SevenNet-0 (machine-learned potential) gives a neutral O vacancy (site 4 of 6) in MgCd3Zn2O6 (P3m1) (36-atom cell, from the pure elements) a defect formation enthalpy ΔHf of 3.3 eV.
PBE predicts that SnTiSi2O8 (Pm) has an electron effective mass m* of 1.02 mₑ.
PBEsol predicts that the (010) face of Ba2LaNbO6 (barium lanthanum niobium oxide) (C2/m) (d_slab = 9.2 Å) has a valence band maximum below the vacuum level of 4.8 eV.
PBEsol predicts that the (111) surface of Mo (Im-3m) (12.8 Å film) has a work function of 4.1 eV. In experiments on it, the work function is 4.3 eV (single crystal, (111) face, thermionic emission).
r2SCAN gives the Vac_Ge (q = 0) defect in A15 Nb3Ge (Pm-3n) (32-atom supercell) (remark: doubtful: the average over energy may be far from the value at the Fermi level itself, and can even change the other way) an electronic density of states near the Fermi level (within about 0.4 eV) of 1.038 states/eV per atom.
PBEsol gives Ga7P4Sb3 (R3) (remark: doubtful: it includes the strain energy of another functional's geometry) a ΔEf of -0.2 eV atom⁻¹.
PBEsol gives SnGeSiN4 (P21/m) a G_VRH of 60.36 GPa, a Young's modulus (Voigt–Reuss–Hill average) of 162.5 GPa, a Poisson's ratio from the Hill-averaged bulk and shear moduli of 0.346, an estimated Vickers hardness (empirical correlation) of 9.114 GPa and an aggregate compressional wave velocity VP of 7.144 km/s.
PBE gives the Vac_Hf (q = 0) defect in Hf2AlTiC4 (hafnium aluminum titanium carbide) (Pmmm) (32-atom supercell) an electronic density of states near the Fermi level (within about 0.4 eV) of 0.341 states/eV per atom.
PBEsol gives Ba substituting for K (14-fold site) in K3Au3Sb2 (R-3m) (1 in 12) an a of 6.143 angstrom, a c lattice constant of 21.61 angstrom, a doped-site bond distance d_avg, averaged over the 14 nearest neighbours of 3.640 angstrom and a change in cell volume per atom of -0.626 %.
rigid-ion Morse (force field) gives the (110) face of rutile GeO2 (P42/mnm) (d_slab = 12.7 Å) a surface energy σ of 1.9 J m-2.
PBEsol predicts that the Mg_Zn (q = 0) defect in MgZn2O3 (magnesium zinc oxide) (I-4m2) (-2.4% biaxial (001) strain, 30-atom supercell, elemental reference states) has a defect formation enthalpy ΔHf of -2.4 eV.
LDA predicts that a two-dimensional structure of ordered In0.5Ga0.5Se (R3m) (4-layer-thick film) has a theoretical Eg of 0.4 eV.
PBEsol gives intermetallic TiFe (Pm-3m) an a of 2.913 angstrom. When it is measured, a = 2.976 Å.
PBE gives the (100) surface of Ga2AlP2Sb (I-4m2) (6.1 Å film) an average nearest-neighbor distance of 2.429 angstrom, a film thickness t from the outermost nuclear positions of 4.916 angstrom and a minimum interatomic distance of 2.372 angstrom.
PBEsol predicts that the Vac_Al (q = 0) defect (next to 3 Cd and 1 Pt) in intermetallic NiPtCd2Al8 (P2/m) (24-atom supercell) has an electronic density of states near the Fermi level (within about 0.4 eV) of 0.370 states/eV per atom.
RPBE predicts that the Vac_O (q = 0) defect in rutile-type IrO2 (24-atom supercell) has an electronic density of states near the Fermi level (within about 0.4 eV) of 0.478 states/eV per atom.
PET-OMat-S+D3(BJ) (machine-learned potential) predicts that ordered CdS0.5Se0.5 (P-4m2) has a K0 of 54 GPa.
PBE predicts that the (11-20) face of Nb2C (niobium carbide) (P-3m1) (d_slab = 4.7 Å) has an electronic density of states near the Fermi level (within about 0.2 eV) of 0.869 states/eV per atom.
revTPSS gives the (11-20) surface of In2Ga2AlSb5 (R3m) (4.5 Å film) a theoretical Eg of 1.2 eV.
PBE predicts that the (001) face of Zr2TiC3 (zirconium titanium carbide) (Immm) (d_slab = 9.7 Å) has a work function of 3.0 eV.
PBE gives YGaAl2O6 (R3) a K0 of 176 GPa.
r2SCAN gives rock-salt InP (Fm-3m) an electronic density of states near the Fermi level (within about 0.2 eV) of 0.506 states/eV per atom and an average electron speed at the Fermi level of 7.031 10⁵ m/s.
LDA predicts that a two-dimensional structure of CdCl2 (cadmium chloride) (R-3m) (1 monolayer) has an E_vac − E_CBM of 4.5 eV.
PBE gives the (110) face of intermetallic Fe2PtPd (Pmmm) (d_slab = 4.3 Å) an electronic density of states near the Fermi level (within about 0.2 eV) of 0.909 states/eV per atom, an electron spin polarization in an energy window around EF of -56.72 % and a largest atomic spin magnetic moment of 3.002 μ_B.